When HZn2BO4 (P21) is measured, the band gap is 5.33 eV (powder, 295 K, diffuse reflectance). We ran DD-r2SCANH on HZn2BO4 (space group P21) and found that its calculated widest gap near the Fermi level is 7.110 eV and its calculated gap between filled and empty levels is 7.110 eV.
We ran r2SCAN+SOC on Nb substituting for Ta (site 3 of 5) in Ta₅W₂CN₆ (space group P3m1, #156) (6.67% Nb) and found that its density of states within about 0.4 eV of the Fermi level is 0.288 states/eV per atom.
When the (111) surface plane of fcc nickel (18.0 Å film) is calculated with DFT-LDA, the density of states within about 0.2 eV of the Fermi level is 1.752 states/eV per atom, the spin polarisation near the Fermi level is -79.98 % and the largest spin moment on one atom is 0.687 μB.
When MgCu2SnTe4 (space group P-42m) is calculated with HSE06 hybrid DFT, the shear modulus (Hill average) is 19.63 GPa, the Young's modulus (Hill average) is 51.40 GPa, the elastic constant C11 is 61.30 GPa, the elastic constant C12 is 37.06 GPa, the elastic constant C13 is 36.33 GPa and the elastic constant C33 is 62.48 GPa.
We ran DFT-LDA on Au substituting for Mg (site 2 of 5) in Mg15Mn (space group P-6m2) (1 in 30) (remark: doubtful) and found that its net spin moment of the cell is 6.756 μB.
When the (010) surface of Pd5NiGeSi2 (space group Amm2) (22.5 Å film) is calculated with HSE06 hybrid DFT, the work function is 4.6 eV.
When BaVS3 (space group Cmc21) is calculated with HSE06 hybrid DFT (remark: doubtful), the calculated band gap is 0.3 eV.
We ran r2SCAN+rVV10 on the neutral Si vacancy in Sc₂CoSi₂ (space group P4/mbm, #127) (30-atom cell, from the pure elements) and found that its defect formation energy is 3.5 eV.